DFT results

formula  space group  case  theory  remark  result  measured
tetragonal ZrAl3  -  -  linear response in r²SCAN  -  λe-ph 0.18  -
CuHg2AlS4  I-4  -  r²SCAN+rVV10  -  max. principal κL (300 K, BTE, r2SCAN) 0.76 W m-1 K-1  -
PtTe5  P21/m  -  r²SCAN  -  formation enthalpy -0.17 eV per atom  -
Gd2HgO4  C2/m  temperature: 300, mass of: Hg, mass: 40.0  Boltzmann equation in r²SCAN, with Hg's mass set to 40  -  average frequency-normalised phonon broadening at room temperature from Boltzmann transport in r2SCAN with a modified mass for one element 2.17 %; wave-like tunneling fraction of the lattice thermal conductivity at room temperature from the Boltzmann transport equation in r2SCAN with the mass of one element altered 5.11 %; four-phonon scattering fraction for heat-carrying modes at room temperature from the Boltzmann transport equation with r2SCAN and an altered atomic mass for one element 5.4 %; mean free path above which phonons carry half of the heat at room temperature (Boltzmann transport equation, r²SCAN, altered mass for one element) 57.1 nm  -
barite-type RbBF4  -  -  HSE  -  magnetization M 0.00 Bohr magnetons per atom  -
CaNi4P2  P42/mnm  -  r²SCAN  -  bulk modulus B0 163 GPa  -
Li5Ag  C2/m  -  GGA-PBEsol  -  elastic shear modulus 9 GPa; tensile modulus 24 GPa  -
GeSe2  Fdd2  -  strained cells' stresses (r²SCAN+rVV10)  -  longitudinal modulus used as AMSET input 38 GPa  -
La2RuRh4B4  Fmmm  (010) slab  r²SCAN  -  surface formation energy 1.80 J/m^2  -
Y3AlO  Pm-3m  -  r²SCAN  -  average volume per atom 21.0 Å³/atom  -
Fe3AlC  R-3m  -  r²SCAN  -  average volume per atom 11.1 Å³/atom  -
La3WO7  Pnma  -  HSE  -  formation enthalpy -3.15 eV per atom  -
ScAlCO  P63mc  -  HSE  -  HSE06 frequency of the strongest IR mode 607 cm^-1; maximum IR mode intensity calculated with HSE06 2623 km/mol per formula unit; volume-normalised total infrared band strength at the HSE06 level 129.81 km/mol per Å³; relative contribution of the most intense peak to the total infrared intensity at the HSE06 level 44 %; ω_max(Γ) in HSE06 without LO-TO splitting 834 cm^-1  -
BiTaO4  Pnna  start: r²SCAN  G0W0 from r²SCAN  -  minimum over k of Ec(k) − Ev(k) in r2SCAN-based G0W0 4.69 eV; smallest vertical gap minus band gap by single-shot GW on r2SCAN orbitals 0.05 eV  BiTaO4 (P-1): band gap 3.06 eV (powder, UV-vis diffuse reflectance)
MnVO4  Cmcm  -  r²SCAN  -  volumetric mass density 4.04 g/cm^3; E_compound − E_competing phases 37 meV/atom; cohesion energy 5.52 eV per atom  -
Ag2In2Te3S  C2  -  r²SCAN+rVV10  -  volumetric mass density 5.79 g/cm^3; E_compound − E_competing phases 22 meV/atom; cohesion energy 3.15 eV per atom  -
HfFeAl  Cmcm  j: 1.2, double counting: fixed, bands: r2scan, kelvin: 600  r²SCAN+DMFT at 600 K with J = 1.2 eV and a fixed double counting  -  relative change in resistivity for a tenfold reduction in the assumed scattering rate 12 %; paramagnetic-state power factor at 600 K from dynamical mean-field theory 0.0 μW/(cm K²); paramagnetic-state electron thermal conductivity at 600 K from dynamical mean-field theory 11.5 W m-1 K-1  -
La4P2Br3  P-3m1  -  vdW-DF-cx  -  average volume per atom 29.4 Å³/atom  -
HfSiTe  P4/nmm  -  r²SCAN  -  width of the spectral range with hyperbolic behavior 0.14 eV; CIELAB chroma 4; CIELAB L* 69; a* (CIE 1976 L*a*b*) -1; b* (yellowness/blueness) -4; lowest principal plasma energy 1.44 eV  -
AuGaSe2  I-42d  (211) surface  r²SCAN+rVV10  perhaps lowered by a distortion  surface formation energy 0.34 J/m^2  -
Al3BN4  Cm  -  DD-r²SCANH  -  calculated bandgap energy 6.16 eV  -
PbTe3  P21/m  -  r²SCAN+rVV10  -  volumetric mass density 6.86 g/cm^3; E_compound − E_competing phases 99 meV/atom; cohesion energy 2.80 eV per atom  -
α-Zn3(PO4)2  -  temperature: 300  Boltzmann equation in PET-OMat, on a structure that the potential relaxed and DFT didn't  -  average κL at room temperature (MLIP, BTE) 2.55 W m-1 K-1; κL along the highest-κL direction (BTE, MLIP, 300 K) 2.75 W m-1 K-1; lattice thermal conductivity along the least conductive direction at room temperature (BTE, machine-learned potential) 2.24 W m-1 K-1; ratio of maximum to minimum directional lattice thermal conductivity at room temperature from the Boltzmann transport equation with a machine learning interatomic potential 1.23; Tr(κL)/3 of the isotope-pure crystal at room temperature from the phonon Boltzmann equation with an ML interatomic potential 2.57 W m-1 K-1; avg. phonon linewidth/frequency (300 K, BTE, ML potential) 3.12 %  -
NiRhGe  Pnma  -  r²SCAN+rVV10  -  average volume per atom 12.7 Å³/atom  -
Sc2TeSe2  Immm  -  r²SCAN  -  elastic shear modulus 31 GPa; tensile modulus 76 GPa  -
CdSiP2  I-42d  -  r²SCAN+rVV10  -  average volume per atom 21.1 Å³/atom  -
Zr2NiGa3  Cm  -  r²SCAN, intrinsic part, bands filled at 300 K  -  collinear spin Hall conductivity from r2SCAN with spins parallel to the spin current 190 ħ/e S/cm; intrinsic spin Hall conductivity calculated with r²SCAN -2 ħ/e S/cm  -
ScGaO3  C2/m  -  HSE06, on the structure from r²SCAN, of the electrons alone, at long wavelengths  -  HSE06 birefringence 0.078; n (HSE06) 1.898  -
Sc2BiSe  P63/mmc  (10-10) slab  r²SCAN+rVV10  -  work function 3.99 eV  -
PbGe3Se4  Pm  -  r²SCAN's bands fitted to HSE06's (with spin-orbit coupling)  -  HSE06+SOC band gap of the bands used 0.85 eV  -
Na2AgP  Cmcm  -  r²SCAN+rVV10  -  average volume per atom 21.1 Å³/atom  -
ZnIn2SnP4  I-42m  -  r²SCAN  -  volumetric mass density 4.62 g/cm^3; E_compound − E_competing phases 8 meV/atom; cohesion energy 3.20 eV per atom  -